First-principles data

CsAl(CO3)2 (space group R-3m) by HSE06, of the electrons alone, at long wavelengths => birefringence Δn 0.132, real part of the refractive index 1.569
BaCa3Pd (space group Pm-3m, cubic) by r2SCAN => smallest eigenvalue of the plasma frequency tensor 2.79 eV, integrated solar absorptance A_sol of an optically flat surface 44 %, −Re(ε)/Im(ε) at a wavelength of 633 nm 0.63, optical reflectance for 633 nm light 56 %, light transmittance τ_v of a layer of thickness 10 nm under daylight illumination 49 %, reflectivity difference ΔR between polarisations at λ = 633 nm 0 points
β-SbO2 (space group C2/c) by HSE06+D3 => calculated VBM–CBM gap 3.71 eV [expt.: SbO2 (Pna21): band gap = 3.26 eV (powder, UV-vis absorption at room temperature)]
Cd2SbI (space group I-42d, tetragonal), carriers: electrons by HSE06 with spin-orbit coupling where it matters => CBM effective mass 0.12 m_e
YSe2S (space group Cmcm, orthorhombic) by r2SCAN => energy width ΔE of the transparent range above the lowest plasmon resonance 0.00 eV, hyperbolic bandwidth 2.56 eV, chroma C* 17, perceptual lightness L* 86, color coordinate a* -5, colour coordinate b* 16
Na2MgSnS4 (space group I-4, tetragonal) by HSE06 => calculated minimum direct energy gap 3.44 eV
BeZnSn2Sb4 (space group I-4) by HSE06 => calculated minimum direct energy gap 0.86 eV
PtI3 (space group C2/c, monoclinic) by HSE06 => calculated minimum direct energy gap 1.01 eV
CuSiSe2Br (space group Pmn2_1, orthorhombic) by r²SCAN+D4 => heat of formation -0.49 eV atom⁻¹
Hf2Nb3 (space group R-3m) by PBE => density 10.73 g/cc, signed distance to the hull of all other phases (positive above) 88 meV per atom, cohesive energy 6.67 eV atom⁻¹, electronic DOS g(E_F) 1.45 per eV per atom
Li2BaPd2 (space group P4/mmm, tetragonal) by PBEsol => heat of formation -0.41 eV atom⁻¹
ScRu2Si2 (space group I4/mmm, tetragonal) by PBEsol, Reuss's bound at 300 K => PBEsol Reuss bulk modulus K_R at 300 K 170 GPa